Calculations on tetragonal O4 Sr1 W1 in P4/nbm, tetragonal with HSE06 hybrid DFT yield a heat of formation of -2.6 eV/atom. In experiments on O4 Sr1 W1 (I41/a), the formation enthalpy is -1639 kJ/mol (298 K, Barin's thermochemical tables). With r2SCAN meta-GGA, we obtain for monoclinic Bi2 La4 O10 S1 Se2 in Pc, monoclinic a heat of formation of -2.6 eV/atom. Calculations on cubic Hg2 Nb2 O7 in Fd-3m, cubic with r2SCAN meta-GGA yield a heat of formation of -2.0 eV/atom. Calculations on β-In2Se3 in R-3m with r2SCAN meta-GGA yield a heat of formation of -0.7 eV/atom. Experiment gives In2Se3 (SOL-A) a formation enthalpy of -78 kcal/mol (298 K). Calculations on monoclinic Cs4 O4 Th1 in C2/m, monoclinic with r2SCAN meta-GGA yield a heat of formation of -2.0 eV/atom. With r²SCAN+D4, we obtain for hexagonal Al1 Bi1 Te3 in P63mc, hexagonal a heat of formation of -0.3 eV/atom. With r²SCAN+rVV10, we obtain for KLaSiS4 in P21 a heat of formation of -1.7 eV/atom. Calculations on monoclinic Hg2 O12 Sr2 U3 in C2/m, monoclinic with r2SCAN meta-GGA yield a heat of formation of -2.9 eV/atom. With DFT (PBEsol), we obtain for Cs3V5O14 in P31m a heat of formation of -2.4 eV/atom. With r²SCAN+rVV10, we obtain for tetragonal In1 Na1 Sn1 Te4 in I-4, tetragonal a heat of formation of -0.5 eV/atom. With r2SCAN meta-GGA, we obtain for tetragonal Cu2 Ge2 Lu1 in I4/mmm, tetragonal a heat of formation of -0.5 eV/atom. With r2SCAN meta-GGA, we obtain for orthorhombic Au1 Pd1 Ta1 in Ama2, orthorhombic a heat of formation of -0.3 eV/atom.